DFT results

Fe₂UP₂ [P4/nmm, tetragonal] by MACE-MPA-0 (machine-learned potential) → G$_H$ 71.89 GPa, Hill Young's modulus E$_H$ 189.5 GPa, elastic tensor component C$_{11}$ 275.5 GPa, elastic tensor component C$_{12}$ 103.1 GPa, elastic tensor component C$_{13}$ 130.0 GPa, elastic tensor component C$_{33}$ 286.7 GPa
Ba$_3$C (barium carbide) [Cmme, No. 67], in the unit cell of Ba$_3$O by HSE06 → calculated band-gap energy 0.00 eV
AgSbSe$_2$ [R-3m, No. 166] by PET-OMat-S (machine-learned potential) → elastic tensor component C$_{44}$ 19.50 GPa, Poisson's ratio (Hill) 0.351, longitudinal acoustic velocity (polycrystalline average) 3.512 km/s, transverse acoustic velocity v$_T$ in polycrystalline form 1.684 km/s, Debye characteristic temperature from elastic data 195.0 K [observed: AgSbSe2 (Fm-3m): Debye temperature 175 K]
intermetallic Mo$_4$IrRhAl$_6$ [P-3m1, No. 164] by PBEsol → average volume per atom 14.4 Å³/atom
BaBF$_5$ [Pmn2$_1$, No. 31] by PBEsol → enthalpy of formation -3.41 eV per atom
intermetallic Ti$_3$V$_3$MoCo [Fmm2, No. 42] by SG4 → density of states N(E) averaged over approximately E$_F$ ± 0.4 eV 1.260 states/eV per atom
Sr2CuCrO3S [Pmmn], spins 90° spiral by HSE06 → calculated band-gap energy 2.89 eV
intermetallic Pt$_2$Ag$_3$ [R-3m, No. 166] by PBEsol → enthalpy of formation -0.04 eV per atom
Mg$_2$InSbO$_6$ [R3, No. 146] by PBEsol → minimum optical phonon frequency ω$_{min}$ at the Γ point (imaginary modes negative) 164.7 cm-1, mean clamped-ion dielectric constant 4.056, polarization-averaged long-wavelength refractive index 2.014, double refraction (n$_e$ − n$_o$) -0.005
LaPtGaSi (lanthanum platinum gallium silicide) [Cmcm, No. 63] by optB88-vdW → average volume per atom 21.0 Å³/atom
intermetallic MgRh$_4$Al$_3$ [Cmmm, No. 65] by PET-OMAD-S (machine-learned potential) → enthalpy of formation -0.98 eV per atom
PbCa$_2$CuSi$_2$O$_8$ [P-3m1, No. 164], in the unit cell of BaCa$_2$CuSi$_2$O$_8$ by HSE06 → maximum spin magnetic moment on a single atom 0.824 μB
Rh₂UGe₂ [I4/mmm, tetragonal] by r²SCAN → average volume per atom 17.7 Å³/atom
cubic BaFeO$_3$, -1.2% [001] uniaxial strain by PBEsol → net spin moment 0.70 μB/atom [observed: unstrained BaFeO3 (cubic perovskite, Pm-3m): saturation moment per atom 0.7 μB (powder, in a saturating field, magnetisation)]
In$_2$SbAs [P-6m2, No. 187], at p = 2 GPa by PET-MAD-S 1.6 (machine-learned potential) → average volume per atom 24.9 Å³/atom
TaNi4Al5 [P4/mmm], +1.5% biaxial strain in the (001) plane, other dimensions held by rMS-RPBEl → density of states N(E) averaged over approximately E$_F$ ± 0.2 eV 0.419 states/eV per atom, strain energy E$_s$ 6.372 meV atom⁻¹, direction-averaged in-plane stress σ$_{ip}$ (positive for tension) 5.323 GPa